When MgCd3S4 (Pmm2) is calculated with HSE06, the calculated smallest direct gap is 2.570 eV. As measured, In0.5Al0.5P (zincblende random alloy, F-43m) has a smallest direct gap of 2.6 eV (film, low-temperature optical absorption). When ordered In<sub>0.5</sub>Al<sub>0.5</sub>P (P-4m2, tetragonal) (at 1 GPa) is calculated with PBEsol, the calculated smallest direct gap is 1.317 eV. We ran PBEsol on Al<sub>2</sub>BAs<sub>3</sub> (P3m1, trigonal) (+0.5% uniaxial strain along [0001]) and found that its calculated smallest direct gap is 0.391 eV. Measurements on ZnSe0.5Te0.5 (alloy, F-43m) find a band gap of 2.12 eV. When ordered ZnSe<sub>0.5</sub>Te<sub>0.5</sub> (P-4m2, tetragonal) is calculated with DD-RSH-CAM, the calculated smallest direct gap is 2.176 eV. When Al<sub>3</sub>Ga<sub>4</sub>PAs<sub>6</sub> (R3m, rhombohedral) (on the lattice of In4Al3PAs6) is calculated with GW (G0W0 from r²SCAN), the calculated smallest direct gap is 1.061 eV. When Al2PSb (R3m) is calculated with mTASK, the calculated smallest direct gap is 2.064 eV. When N<sub>2</sub>S<sub>3</sub>O<sub>2</sub> (C2/c, monoclinic) (at 2 GPa) is calculated with HSE06+D3(BJ), the calculated smallest direct gap is 2.284 eV. When HgCd<sub>2</sub>Te<sub>3</sub> (Imm2, orthorhombic) is calculated with DD-r²SCANH, the calculated smallest direct gap is 1.068 eV. When HZnOF (Pnma, orthorhombic) (+4.5% shear strain between [100] and [010]) is calculated with MN12-SX, the calculated smallest direct gap is 4.588 eV. When HfTeH2 (R3m) is calculated with HISS, the calculated smallest direct gap is 1.642 eV, the reciprocal of the direction-averaged inverse hole effective mass is 0.265 m_0, the arithmetic mean of the Voigt and Reuss shear moduli is 67.92 GPa, the Hill-averaged Young's modulus is 166.2 GPa, the stiffness matrix element C11 is 217.1 GPa and the stiffness matrix element C12 is 56.21 GPa. When SnLi<sub>2</sub>Br<sub>6</sub> (R-3, rhombohedral) (at 4 GPa) is calculated with r²SCAN+rVV10, the calculated smallest direct gap is 2.544 eV. We ran DD-r²SCANH on ZnCu<sub>2</sub>SiS<sub>2</sub>Se<sub>2</sub> (Fmm2, orthorhombic) (-2% biaxial strain in the (001) plane) and found that its calculated smallest direct gap is 2.261 eV. We ran GW (G0W0 from PBE) on CaGeSeO6 (P312) and found that its calculated smallest direct gap is 5.586 eV. When PtCdH<sub>6</sub> (R-3, rhombohedral) (on the lattice of PdPtH6) is calculated with mBEEF, the calculated smallest direct gap is 3.076 eV. When ordered CdS<sub>0.6</sub>Se<sub>0.4</sub> (I-4m2, tetragonal) (+1% uniaxial strain along [001]) is calculated with TPSS, the calculated smallest direct gap is 0.963 eV. When Ca2LaTaO6 (R-3) is calculated with DD-RSH-CAM+SOC, the calculated smallest direct gap is 6.886 eV. Experimentally, unstrained MgSe (zinc blende, F-43m) has a band gap of 4.05 eV (300 K). We ran LDA on wurtzite MgSe (+2.25% uniaxial strain along [1-100]) and found that its calculated smallest direct gap is 2.475 eV. We ran HSE12 on SrSnSe2 (R-3m) and found that its calculated smallest direct gap is 1.816 eV. When MgLiNaSe<sub>2</sub> (P3m1, trigonal) (on the lattice of NaLiMgS2) is calculated with PBEsol, the calculated smallest direct gap is 2.497 eV. We ran r2SCAN on InTl<sub>3</sub>K<sub>2</sub>Cl<sub>6</sub> (C2, monoclinic) and found that its calculated smallest direct gap is 3.028 eV. When hexagonal BaBr<sub>2</sub> (+3% uniaxial strain along [1-100]) is calculated with QSGW, the calculated smallest direct gap is 6.564 eV. We ran DD-r²SCANH on Ga<sub>2</sub>AgLiS<sub>4</sub> (I-4, tetragonal) and found that its calculated smallest direct gap is 3.774 eV. We ran SG4 on orthorhombic TaLaO<sub>4</sub> (+1.5% biaxial strain in the (100) plane) and found that its calculated smallest direct gap is 3.711 eV. We ran DD-r²SCANH on Na<sub>2</sub>K<sub>2</sub>OSe (P4mm, tetragonal) (+1.6% biaxial strain in the (100) plane) and found that its calculated smallest direct gap is 3.968 eV. When SO<sub>3</sub> (P2<sub>1</sub>/c, monoclinic) (+3% biaxial strain in the (010) plane) is calculated with GW (G0W0 from HSE06), the calculated smallest direct gap is 9.852 eV. When ZnIn2SnO6 (R3) (-2.4% uniaxial strain along [0001]) is calculated with r2SCAN, the calculated smallest direct gap is 1.975 eV. When Zn<sub>2</sub>SnMgO<sub>4</sub> (Pmm2, orthorhombic) is calculated with HSE06, the calculated smallest direct gap is 0.331 eV. When ordered CdS<sub>0.5</sub>Se<sub>0.25</sub>Te<sub>0.25</sub> (I-42m, tetragonal) is calculated with TPSSh, the calculated smallest direct gap is 1.425 eV. We ran HSE06 on cubic antiperovskite Na<sub>3</sub>TeH and found that its calculated smallest direct gap is 3.764 eV. We ran GW (G0W0 from PBEsol) on Mg2SeTe (P3m1) (-1.5% biaxial strain in the (0001) plane) and found that its calculated smallest direct gap is 2.981 eV. Experimentally, MgSiP2 (I-42d) has a band gap of 2.34 eV (chalcopyrite, UV-vis-NIR transmittance). We ran DD-r²SCANH on chalcopyrite MgSiP2 (I-42d) and found that its calculated smallest direct gap is 2.154 eV. We ran PBEsol on RuTaP (F-43m, cubic) and found that its calculated smallest direct gap is 1.575 eV.